First-principles data

We ran PET-OMAD-S (machine-learned potential) on monoclinic nickel diselenide (NiSe₂) (space group C2/m) (+2.4% biaxial strain in the (001) plane) and found that its strain energy is 8.263 meV/atom and its average of the two in-plane principal stresses (tension taken as positive) is 3.161 GPa.

We ran DFT (PBEsol) on monoclinic ordered Hf₀.₅Zr₀.₅SiO₄ (space group Pm) and found that its V/N is 11 Å³/atom.

When triclinic Al₂TeSe₂ (space group P1) (on the lattice of Ga2TeSe2) is calculated with AM05, the calculated direct band gap is 2.194 eV.

When RhNiAgAl3 (space group Amm2) is calculated with BEEF-vdW, the V/N is 14 Å³/atom.

We ran PET-OMat-S (machine-learned potential) on tetragonal Ag₆CdIn (space group P4/mmm) and found that its bulk elastic modulus is 82 GPa.

When triclinic ordered Pd₅Se₀.₅S₃.₅ (space group P1) (-1% uniaxial strain along [010]) is calculated with PET-OMat-S (machine-learned potential), the strain energy is 0.431 meV/atom and the uniaxial stress σ (positive in tension) is -0.772 GPa.

We ran HSE12 on monoclinic Rh₂Pt₄In₇Sn (space group Pm) (+1.6% uniaxial strain along [100]) and found that its D(E) averaged from about 0.4 eV below to about 0.4 eV above EF is 0.376 states/eV per atom.

When Cu3AsSe4 (I-42m) is measured, the formation enthalpy is -150 kJ/mol (at 298 K, by electromotive force measurements). We ran DFT (PBEsol) on cubic Cu₃AsSe₄ (space group P4̄3m) and found that its formation energy from the elements is -0.1 eV/atom.

When trigonal ordered HfPtS₁.₅Se₂.₅ (space group P3m1) (+2% uniaxial strain along [1-100]) is calculated with HSE06+D3, the V/N is 23 Å³/atom.

We ran DFT-LDA on tetragonal Pd₆Si (space group P4/mmm) and found that its D(E) averaged from about 0.2 eV below to about 0.2 eV above EF is 0.596 states/eV per atom.

When hexagonal niobium diselenide (NbSe₂) (space group P6₃/mmc) (-1.5% uniaxial strain along [1-100]) is calculated with GFN1-xTB (tight binding), the D(E) averaged from about 0.4 eV below to about 0.4 eV above EF is 0.992 states/eV per atom, the strain energy is 0.705 meV/atom and the uniaxial stress σ (positive in tension) is -0.956 GPa.

We ran DFT (PBEsol) on Sc3SbIn2F14 (space group Imm2) (at 20 GPa) and found that its hole conductivity effective mass (directional harmonic mean) is 3.545 m0.